First-principles data

Cl8 Hf1 Ti1 in P2, monoclinic by PBE+D3(BJ) → formation enthalpy -1.80 eV per atom
β-Si3N4, relaxed from P63 by PBE+D2 (remark: doubtful: it includes the strain energy of another functional's geometry) → formation enthalpy -1.20 eV per atom [measured: formation enthalpy = -1.226 eV/atom (powder, 298.15 K, fluorine combustion calorimetry)]
HfZrO4 in C2/m by GGA-PBEsol → formation enthalpy -3.57 eV per atom
Mg1 N2 Sn1 in Ima2, orthorhombic by PBE+D3 → formation enthalpy 0.06 eV per atom
Al2 N5 Sc1 Y2 in R3m, rhombohedral by optB88-vdW (remark: doubtful: it includes the strain energy of another functional's geometry) → formation enthalpy -1.51 eV per atom
B1 Cl1 Cu4 N2 in P4/mmm, tetragonal by GGA-PBEsol → formation enthalpy 0.14 eV per atom
Ag2 O2 Sr1 in I41/amd, tetragonal by MACE-MPA-0 (machine-learned potential) → formation enthalpy -1.26 eV per atom
Co1 Fe4 Ni2 Pt1 in P4mm, tetragonal by PET-OMat-S (machine-learned potential) → formation enthalpy -0.02 eV per atom